DFT results

Calculations on ordered Zr0.125Ti0.875N (space group C2/m, monoclinic) with PBEsol yield a lattice constant a of 10.43 Å, a lattice constant b of 6.029 Å, a lattice constant c of 5.202 Å, a density of 5.799 g/cm³, a mean distance to the nearest neighbour of 2.090 Å and a β of the conventional cell of 109.5 °.
Calculations on BaPdO2 (barium palladium oxide) (space group P4/mmm, tetragonal) with LDA yield a volume of 15.2 Å³ per atom.
With PBEsol, we obtain for CaAl2Ge2 (calcium aluminum germanide) (space group P-3m1, trigonal) a volume of 21.2 Å³ per atom. Experimentally, it has a volume of 21.68 Å³/atom (293 K, diffraction).
With PBEsol, we obtain for a nanosheet of NiPO3 (on the lattice of TiPO3) a magnetic moment of 0.40 μB per atom.
Calculations on Ga5In3Te3Se5 (space group P3m1, trigonal) with r²SCAN+D3(BJ) yield a calculated band gap of 0.25 eV.
Calculations on NaLi2MnF6 (sodium lithium manganese fluoride) (space group P2_1/c, monoclinic) with PBE+U yield a lattice constant a of 5.366 Å, a lattice constant b of 5.300 Å, a lattice constant c of 9.474 Å and a β of the conventional cell of 120.4 °.
With LDA, we obtain for Fe3Co2Pt (space group P4/mmm) a density of states within about 0.2 eV of the Fermi level of 0.769 states/eV per atom, a spin polarisation near the Fermi level of -54.78 % and a largest spin moment on one atom of 2.794 μB.
With PBEsol, we obtain for Na3F2Cl (space group C2/m, monoclinic) a shear modulus (Hill average) of 14.89 GPa, a Young's modulus (Hill average) of 39.01 GPa, a highest zone-centre vibration of the computed cell of 273.5 cm⁻¹, an energy relative to the Immm order of -7.650 meV/atom, a Poisson's ratio (Hill average) of 0.310 and a longitudinal speed of sound in a polycrystal of 4.634 km/s.
With r2SCAN, we obtain for barium yttrium niobate (Ba2YNbO6) (space group Fm-3m, cubic) a lowest optical phonon at the zone centre (negative if imaginary) of -78.39 cm⁻¹, a mean electronic relative permittivity of 4.429, a long-wavelength refractive index (mean over directions) of 2.104 and a birefringence (extraordinary less ordinary index) of 0.000.
With rev-vdW-DF2, we obtain for LiGaO2 (space group P4mm) a formation energy of -1.68 eV per atom.
Calculations on Bi4AsO4I (space group C2/m, monoclinic) (-0.75% uniaxial strain along [001]) with r²SCANh yield a calculated band gap of 0.95 eV.
With PBEsol, we obtain for SnWO5 (tin tungsten oxide) (space group Pmc2_1, orthorhombic) an electron effective mass of 1.28 electron masses.